DFT results

1. sodium lanthanum titanate (Fm-3m, #225): MACE-MPA-0 (machine-learned potential) (remark: without LO-TO splitting) ω_max(Γ) 855 cm⁻¹
2. NbMo2 (P-3m1): r2SCAN meta-GGA (remark: without LO-TO splitting) ω_max(Γ) 237 cm⁻¹
3. rock-salt lead(II) telluride (Fm-3m, #225), -2.4% [001] uniaxial strain: CHGNet 0.3.0 (machine-learned potential) (remark: without LO-TO splitting) ω_max(Γ) 47 cm⁻¹; vs expt.: unstrained PbTe (Fm-3m): highest zone-centre phonon = 31.7 cm⁻¹ (a transverse optical mode, at 300 K)
4. Ru₃NiGeSi₃ (Pm, #6): PET-OMat-S (machine-learned potential) (remark: without LO-TO splitting) ω_max(Γ) 428 cm⁻¹